PET-OMat-S+D3(BJ) (machine-learned potential) run on C2Cl4S2 (space group P21/c, no. 14), under 6 GPa pressure (remark: without LO-TO splitting) finished: highest phonon wavenumber at q = 0 (without LO–TO splitting) = 840 1/cm
PET-MAD-S 1.6 (machine-learned potential) run on zinc-blende boron arsenide (remark: without LO-TO splitting) finished: highest phonon wavenumber at q = 0 (without LO–TO splitting) = 676 1/cm [experimental value: highest zone-centre phonon 698 cm⁻¹ (zinc blende, single crystal, 294 K, Raman spectroscopy)]
PET-OMat-S (machine-learned potential) run on EuOH (space group R-3m), -4.5% biaxial strain in the (0001) plane, other dimensions held finished: total energy per atom referenced to zero strain = 42.86 meV atom⁻¹, avg. in-plane stress (+ = tension) = -11.99 GPa
HSE06 run on F6ScTl (space group R-3, no. 148), under 20 GPa pressure finished: frequency of the lowest Γ-point optical mode (negative values denote imaginary frequencies) = -26.51 1/cm
r2SCAN run on Na3TeF (space group Pm-3m), +1.2% uniaxial strain along [111] finished: total energy per atom referenced to zero strain = 0.506 meV atom⁻¹, uniaxial stress (tension positive) = 0.661 GPa
PBEsol run on ordered Hf0.5Ti0.5Nb4 (space group Cmmm, no. 65), under biaxial strain of +3% in the (010) plane finished: frequency of the lowest Γ-point optical mode (negative values denote imaginary frequencies) = 16.10 1/cm
PBEsol run on B19 NbPt, -1.6% uniaxial deformation along [001] finished: electronic density of states near the Fermi level (within about 0.2 eV) = 0.816 states/eV per atom, mean Fermi velocity ⟨v_F⟩ = 4.244 10⁵ m/s, total energy per atom referenced to zero strain = 4.424 meV atom⁻¹, uniaxial stress (tension positive) = -5.720 GPa
r2SCAN run on MoN3Ta2 (space group R32, no. 155), +1% uniaxial deformation along [0001] finished: electronic density of states near the Fermi level (within about 0.2 eV) = 0.388 states/eV per atom, total energy per atom referenced to zero strain = 2.210 meV atom⁻¹, uniaxial stress (tension positive) = 6.765 GPa
r2SCAN run on cubic NbO3Sr finished: volume per atom = 13.2 Å^3/atom [experimental value: NbO3Sr (Pnma): volume 13.07 Å³/atom (diffraction)]
PBEsol+D3 run on BaCdOSe (space group P63mc, no. 186) finished: E_form = -1.77 eV per atom
r2SCAN run on Bi3BrO4 (space group P4/mmm, no. 123) finished: electron effective mass = 0.28 m_0
PBEsol run on ordered Na1.5Li0.5SrO2 (space group Cm, no. 8) finished: v_t (polycrystal) = 3.327 km/s, Debye temperature (elastic) = 450.7 K
PBEsol run on C3MoTiW (space group P-6, no. 174) finished: volume per atom = 10.3 Å^3/atom
r2SCAN run on RhSn2 (space group I4/mcm, no. 140), under biaxial strain of +3% in the (110) plane finished: lattice constant a = 6.459 Å, length of lattice vector c = 5.880 Å, ρ = 9.228 g/cm³, average distance from each atom to its closest neighbor = 2.815 Å, shortest Rh–neighbor distance in the first coordination shell = 2.790 Å, maximum distance from Rh to its first-shell neighbors = 2.940 Å [experimental value: unstrained RhSn2 (CoGe2 type): density 9.39 g/cm³ (low-temperature form); unstrained RhSn2 (high-temperature form, CuAl2 type (C16), I4/mcm): a = 6.412, c = 5.655 Å (X-ray diffraction)]
GW (G₀W₀@HSE06) run on As4BGa2In (space group Pmm2, no. 25) finished: calculated E_g = 0.98 eV
PBEsol run on HfN3Zr2 (space group Immm, no. 71) finished: bulk modulus B = 274 GPa
r2SCAN+D3(BJ) run on indium niobate (space group Pnc2, no. 30), under biaxial strain of +1.2% in the (001) plane finished: volume per atom = 12.2 Å^3/atom [experimental value: unstrained InNbO4 (P2/c): volume 11.96 Å³/atom (diffraction)]
PBEsol run on AlNO2Zn2 (space group Cmc21, no. 36) finished: bulk modulus B = 158 GPa
SOGGA11 run on Rb2NaAuO (space group P4/mmm) (remark: doubtful) finished: harmonic average of the effective mass of holes over crystal directions = 3.130 m_0
PBEsol+DMFT run on ordered RuAs1.5P0.5 (space group Pm, no. 6) finished: largest long-lived d-shell local moment in the paramagnetic state = 0.012 Bohr magnetons, largest unscreened (instantaneous) d-shell local moment = 1.418 Bohr magnetons
PBEsol+DMFT run on NiAgTe (space group P4/nmm), on the lattice of NiCuTe finished: largest long-lived d-shell local moment in the paramagnetic state = 0.060 Bohr magnetons, largest unscreened (instantaneous) d-shell local moment = 0.910 Bohr magnetons, quasiparticle mass renormalization = 1.220
M06-SX run on LuNb2O8Sc (space group I-4m2, no. 119), at the lattice parameters of LuScV2O8 finished: calculated min. direct gap = 6.278 eV
r2SCAN run on Ba2MgCdZn2Se6 (space group C2/m), +0.8% biaxial strain in the (010) plane finished: low-frequency dielectric constant = 15.5
WC run on layered hexagonal MgMoN2, under biaxial strain of +2.4% in the (11-20) plane finished: calculated min. direct gap = 1.519 eV
HISS run on Zr2NiIn (space group P4/mmm) finished: bulk modulus B = 122 GPa
HSE06 run on GaSTe (space group Cmcm, no. 63), under 4.5 GPa pressure finished: frequency of the lowest Γ-point optical mode (negative values denote imaginary frequencies) = -167.4 1/cm
PBEsol run on IrMgZn (space group I4mm, no. 107) finished: electronic density of states near the Fermi level (within about 0.2 eV) = 0.255 states/eV per atom, mean Fermi velocity ⟨v_F⟩ = 7.521 10⁵ m/s, shear modulus (VRH average) = 64.42 GPa, VRH-averaged elastic modulus E = 163.3 GPa, elastic stiffness coefficient c11 = 186.8 GPa, elastic stiffness coefficient c12 = 113.9 GPa
HSE06 run on CoGe4Ir3La4 (space group I-42m, no. 121) finished: electronic density of states near the Fermi level (within about 0.4 eV) = 0.318 states/eV per atom, spin polarization ratio near the Fermi energy = 3.50 %, maximum local spin moment = 1.759 Bohr magnetons, ΔE_mix vs. P4/nmm LaCoGe and P4/nmm LaIrGe = 24.73 meV atom⁻¹
PBEsol run on palladium diselenide (space group Pnnm, no. 58) finished: volume per atom = 20.1 Å^3/atom [experimental value: PdSe2 (Pbca): volume 21.20 Å³/atom (diffraction)]
PBEsol run on AlAsB2P2 (space group I-4m2, no. 119) finished: volume per atom = 15.0 Å^3/atom
PBEsol run on magnesium cyanamide (space group Pnma, no. 62), under 3 GPa pressure finished: volume per atom = 10.2 Å^3/atom
PET-OMat-S+D3(BJ) (machine-learned potential) run on Cd4PbS3Se2 (space group Imm2) finished: bulk modulus B = 43 GPa